Calculated properties

- rhombohedral SnSi3C2Ge2 (R3m, no. 160): r2SCAN+rVV10 calculated bandgap 0.00 eV
- hexagonal Ru2Si (P6_3/mmc, no. 194): GGA-PBE volume per atom 13.5 A^3/atom
- zinc blende gallium(III) nitride: PET-OMAD-S+D3(BJ) (machine-learned potential) (remark: without LO-TO splitting) highest optical phonon frequency at Γ 545 1/cm; vs experiment: highest zone-centre phonon 552 cm⁻¹
- zinc blende cadmium(II) telluride (F-43m, no. 216): r²SCAN volume per atom 35.3 A^3/atom; vs experiment: volume 34.01 Å³/atom (diffraction)
- tetragonal WNi (P4/mmm, no. 123): LDA (remark: without LO-TO splitting) highest optical phonon frequency at Γ 232 1/cm
- SnReSe4 (P3m1): rev-vdW-DF2 magnetic moment per atom 0.15 Bohr magnetons per atom
- KPdIn (F-43m): GGA-PBE volume per atom 29.1 A^3/atom
- hexagonal TaW5N6 (P-6m2, no. 187): GGA-PBE a-axis length 2.884 Å, cell length c 17.35 Å, density ρ 15.73 g/cm³, average nearest-neighbor distance 2.198 Å
- WC-type MoN (P-6m2), +3% biaxial strain in the (0001) plane: LDA frequency of the lowest Γ-point optical mode (negative values denote imaginary frequencies) 463.8 1/cm
- trigonal Ga3SbPAs (P3m1, no. 156): PET-OMAD-S+D3(BJ) (machine-learned potential) formation enthalpy -0.19 eV per atom
- cubic SrCaHfZrO6 (F-43m, no. 216): HSE calculated bandgap 5.07 eV
- trigonal ordered Si0.5Ge0.5 (P-3m1, no. 164), uniaxially strained by -1.5% along [0001]: GFN1-xTB (tight binding) conduction-band effective mass 0.28 m0
- tetragonal lanthanum copper oxyselenide (P4/nmm, no. 129), biaxial ε_∥ = +2%, (001) plane: GGA-PBE strain energy 5.929 meV per atom, mean in-plane stress (negative in compression) 2.592 GPa
- monoclinic W3CrN4 (C2/m, no. 12), at a pressure of 10 GPa: HSE maximum atom-resolved spin moment 2.193 μB
- rhombohedral MgB2TiO6 (R-3, no. 148): MACE-MPA-0 (machine-learned potential) volume per atom 9.4 A^3/atom
- monoclinic Sn2Ge2SSe3 (Pm, no. 6): rev-vdW-DF2 hole conductivity effective mass (directional harmonic mean) 0.235 m0
- tetragonal ordered MgS0.5Se0.5 (P-4m2, no. 115), +3.6% (001) biaxial strain, out-of-plane dimension fixed: GGA-PBE average nearest-neighbor distance 2.569 Å, shortest Se–neighbor distance in the first coordination shell 2.635 Å, longest Se bond length in the first coordination shell 2.635 Å
- tetragonal La2YAl3O9 (P4/mmm, no. 123), biaxial ε_∥ = -0.75%, (001) plane: r²SCAN strain perpendicular to the (001) plane 0.546 %
- orthorhombic GaAlNSb (Pmm2, no. 25): r²SCAN frequency of the lowest Γ-point optical mode (negative values denote imaginary frequencies) 100.5 1/cm
- orthorhombic HfNb2VO8 (Cmmm, no. 65), +1.6% strain along [001], no Poisson relaxation: GGA-PBEsol average nearest-neighbor distance 2.016 Å, shortest O–neighbor distance in the first coordination shell 1.992 Å, longest O bond length in the first coordination shell 2.080 Å
- trigonal GaAl2B3Sb6 (P3m1, no. 156): GGA-PBEsol Hill-averaged shear modulus G_H 36.20 GPa, E_Hill 92.14 GPa, elastic stiffness constant C11 108.5 GPa, elastic stiffness constant C12 44.47 GPa, elastic stiffness constant C13 34.54 GPa, elastic stiffness constant C33 171.2 GPa
- monoclinic ordered Si0.5Ge0.25Sn0.25 (Pm, no. 6), biaxial ε_∥ = +1.5%, (010) plane: r²SCAN (remark: without LO-TO splitting) highest optical phonon frequency at Γ 443 1/cm
- AgAl (R-3m): GGA-PBEsol a-axis length 2.913 Å, cell length c 13.20 Å, density ρ 6.926 g/cm³, average nearest-neighbor distance 2.769 Å
- orthorhombic Cr2MoO9 (Cmmm, no. 65), at a pressure of 5 GPa: GGA-PBE (remark: doubtful) a-axis length 6.949 Å, lattice parameter b 12.49 Å, cell length c 3.675 Å, density ρ 3.582 g/cm³, average nearest-neighbor distance 1.806 Å, average nearest-neighbor distance at the 6-coordinate Cr site 1.806 Å
- trigonal ordered GaSe0.75S0.25 (P3m1, no. 156): PBE+D3(BJ) density ρ 4.768 g/cm³, average nearest-neighbor distance 2.445 Å, a-axis length 3.739 Å, cell length c 15.76 Å, average nearest-neighbor distance at the 4-coordinate Ga site 2.452 Å
- tetragonal Pb2FeNbO6 (P4/mmm, no. 123), +1.5% (100) biaxial strain, out-of-plane dimension fixed: GGA-PBEsol magnetic moment per atom 0.37 Bohr magnetons per atom
- tetragonal Mn4Co4CN (P4/mmm, no. 123): GGA-PBEsol volume per atom 10.3 A^3/atom
- monoclinic AgIn (C2/m, no. 12), biaxial ε_∥ = +1.5%, (001) plane: GGA-PBEsol density of states within about 0.2 eV of the Fermi energy 0.329 states/eV per atom, Fermi-surface average of v_F 11.78 10⁵ m/s, mean in-plane stress (negative in compression) 1.300 GPa
- cubic CuPdNiGa (F-43m, no. 216), at a pressure of 2.5 GPa: CHGNet 0.3.0 (machine-learned potential) volume per atom 12.8 A^3/atom
- tetragonal HfZrSi2O8 (I-4m2, no. 119): LDA frequency of the lowest Γ-point optical mode (negative values denote imaginary frequencies) 127.8 1/cm
- cubic V6SnSb (Pm-3, no. 200), biaxial ε_∥ = +2%, (110) plane: LDA density of states within about 0.2 eV of the Fermi energy 1.011 states/eV per atom
- monoclinic Zn6S5Te (Cm, no. 8), uniaxially strained by -2% along [100]: Stillinger-Weber (force field) strain energy 2.366 meV per atom, σ (uniaxial, tension positive) -1.764 GPa